Computed values

Experiment gives FeO (Fm-3m) an ordered moment of 4.03 μB (for Fe, for the composition Fe₀.₉₉O, at 8 K, by neutron diffraction, on a powder). We ran MS-B86bl on FeO [P42/mmc] (remark: not the ground state) and found that its DOS near EF (about ±0.2 eV) is 0.405 states/eV per atom, its average Fermi velocity is 2.558 10⁵ m/s, its spin polarisation in the vicinity of the Fermi level is -35.30 % and its largest on-site spin moment is 1.837 μ_B.
We ran r2SCAN on PbCu₂O₃ [Cmmm] and found that its E_form is -0.8 eV/atom.
Measurements on CuGaTe2 (I-42d) find a band gap of 1.2 eV. We ran HSE06 on chalcopyrite CuGaTe₂ [I4̄2d] and found that its computed min. direct gap is 1.324 eV.
We ran PET-OMAD-S (machine-learned potential) on MgP₂ [I4₁22] and found that its GH is 20.84 GPa, its VRH Young's modulus is 54.32 GPa, its elastic stiffness coefficient c11 is 53.50 GPa, its elastic stiffness coefficient c12 is 40.63 GPa, its elastic stiffness coefficient c13 is 35.14 GPa and its elastic stiffness coefficient c33 is 93.18 GPa.
We ran HSE06 on Rb2Na2MgZn3As4 [Fmm2] (at 1.5 GPa) and found that its computed min. direct gap is 1.079 eV.
We ran r2SCAN on ZrTiBSe [P6̄m2] (on the lattice of ZrTiCSe) and found that its ρ(300 K) is 28 μΩ-cm.
When ZrNbAl4 [F-43m] (+1% biaxial strain in the (001) plane) is calculated with PBEsol, the lowest optical-branch frequency at the BZ center (negative for an imaginary mode) is 133.6 cm-1.
When SiTe2 [Ibam] (+1.5% biaxial strain in the (001) plane, other dimensions held) is calculated with vdW-DF3-opt1, the computed bandgap energy is 0.0 eV.